Simulation summary

Within DFT (PBEsol), cubic C₄Nb₃W [Pm-3m, cubic] is found to have a lattice constant a of 4.418 Å, a density of 9.831 g/cm³ and a mean distance to the nearest neighbour of 2.209 Å. Within GLLB-SC, Mo2Se3Te [P3m1] (-3% biaxial strain in the (0001) plane) is found to have a calculated band gap of 0.88 eV. In experiments on Mo2Se3Te (alloy, P63/mmc), the optical gap is 1.42 eV (1 layer, photoluminescence peak). trigonal ordered Ge₀.₁₂₅Si₀.₈₇₅C [P3m1, trigonal] was studied in GFN1-xTB (tight binding), where its electron effective mass equals 0.55 electron masses. Within vdW-DF-cx, cubic strontium titanium trioxide [Pm-3m, cubic] (lattice fixed to that of SrZrO₃) is found to have a calculated band gap of 1.51 eV. In experiments on unstrained SrTiO3 (cubic perovskite, Pm-3m), the band gap is 3.2 eV.